First-principles data

compound; space group; theory; elastic Debye temperature [K]; experiment
monoclinic ordered Sn0.5Si2Ge1.5C; Cm; SevenNet-l3i5 (machine-learned potential); 348.3; -
B2AsSb; P-4m2; PBE; 547.4; -
Zn3SeTe2; I-4m2; PBE; 210.6; -
omega-Zr; -; LDA; 297.8; Debye temperature = 306.1 K (polycrystal, from elastic constants, from ultrasonic speeds at about 7-11 GPa)
tetragonal Y2GaN3; I4/mmm; PBEsol; 584.2; -
hexagonal AuAg; P-6m2; PET-OMAD-S (machine-learned potential); 203.6; -
trigonal MgZn5STe5; P3m1; PBEsol; 217.5; -
trigonal ordered Cd0.5Hg0.5BeS2; P3m1; r²SCAN; 299.9; -
MgZn5O6; R3; PBEsol; 409.9; -
NbW2; I4/mmm; PBE; 356.3; -
tetragonal LiBPbO4; I-4; PBE; 355.4; -
rock-salt GaAs; Fm-3m; CHGNet 0.3.0 (machine-learned potential); 154.4; GaAs (phase not stated): Debye temperature = 345 K (listed as high-temperature value)
WZ InP; -; vdW-DF-C09; 282.5; InP (zincblende, F-43m): Debye temperature = 321 K (300 K)
monoclinic ScLuO3; P21/m; PBEsol; 369.4; -
hexagonal diamond Sn; P63/mmc; PBE; 198.8; Sn (phase not stated): Debye temperature = 195 K (calorimetric, low temperature)
CaCdZn6S8; P-42m; PBE; 284.7; -
TiLi2Al; Fm-3m; PBEsol; 592.3; -
hexagonal close-packed Ir; -; SevenNet-l3i5 (machine-learned potential); 308.8; Ir (cubic, Fm-3m): Debye temperature = 420 K
monoclinic HfSi2GeO8; Pm; r2SCAN+rVV10; 355.3; -
B1 NdS; -; PBE; 286.6; -
trigonal InGaAlN3; P3m1; PBE; 544.5; -
cubic ordered Mg0.75Zn0.25O; Pm-3m; rigid-ion Morse (force field); 754.0; -
monoclinic ordered AlP0.2As0.8; Cm; PET-OMat-S+D3(BJ) (machine-learned potential); 401.1; -
4H-Si; P63/mmc; PBEsol; 621.4; Si (Fd-3m): Debye temperature = 625 K (approximate value)
AlB2-type NbB2; -; r²SCAN; 870.0; Debye temperature = 720 K (300 K)
Ga2Al4PAs5; Cm; MACE-MPA-0 (machine-learned potential); 347.2; -
monoclinic ordered Si0.5Ge0.125Sn0.375; P2; GFN1-xTB (tight binding); 254.8; -
tetragonal ordered Zr0.5Ti0.5CoP; P-4m2; LDA; 558.1; -
ZrO2; Pca21; SevenNet-l3i5 (machine-learned potential); 575.0; -
PbSi5C6; P31m; GFN1-xTB (tight binding); 709.8; -
cubic MnFe; Pm-3m; PBEsol; 545.9; -
B11 ZrAg; -; r²SCAN; 305.6; -